{"formula": "ordered MoS1.5Te0.5", "sg": "P-6m2", "case": "biaxial ε∥ = -1%, (0001) plane", "xc": "PBE+D3(BJ)", "atomic volume [A^3/atom]": 18.5}
{"formula": "WAl12", "sg": "Im-3", "xc": "WC", "N(E) within ~0.4 eV of EF [states/eV per atom]": 0.316}
{"formula": "ordered Sn0.5Si0.25Ge0.25O2", "sg": "Pmmm", "case": "biaxial ε∥ = -0.5%, (001) plane", "xc": "GGA-PBEsol", "conduction-band effective mass [m_e]": 0.23}
{"formula": "TaWMoAs3", "sg": "P3m1", "xc": "GGA-PBE", "heat of formation [eV/atom]": -0.20}
{"formula": "In2AlP3", "sg": "P3m1", "case": "biaxial ε∥ = +2%, (11-20) plane", "xc": "GGA-PBEsol", "calculated lowest direct bandgap [eV]": 0.648}
{"formula": "baddeleyite titanium dioxide", "experiment": "volume 8.68 Å³/atom (diffraction)", "xc": "PET-OMAD-S (machine-learned potential)", "atomic volume [A^3/atom]": 9.5}
{"formula": "HfNbN2", "sg": "P-6m2", "case": "biaxial ε∥ = +0.5%, (0001) plane", "xc": "revPBE", "calculated energy band gap [eV]": 0.00}
{"formula": "K2BiNbO6", "sg": "Pmm2", "xc": "GGA-PBEsol", "lowest zone-center optical phonon frequency (negative if imaginary) [cm-1]": -169.4}
{"formula": "CuMnO2", "sg": "P-1", "case": "external pressure of 5 GPa", "xc": "LDA+U", "conduction-band effective mass [m_e]": 0.98}
{"formula": "orthorhombic tridymite (silica)", "sg": "C222_1", "case": "uniaxially strained by +0.8% along [100]", "experiment": "unstrained SiO2 (P42/mnm): highest zone-centre phonon 966.2 cm⁻¹ (Raman)", "xc": "non-SCC DFTB (tight binding)", "remark": "without LO-TO splitting", "highest optical phonon frequency at Γ [cm-1]": 1241}
{"formula": "LaY", "sg": "P-6m2", "experiment": "LaY (phase not stated): band gap 0 eV (a metal, no gap)", "xc": "GGA-PBE", "calculated energy band gap [eV]": 0.00}
{"formula": "Zr4HfO10", "sg": "R-3m", "xc": "SevenNet-l3i5 (machine-learned potential)", "K0 [GPa]": 236}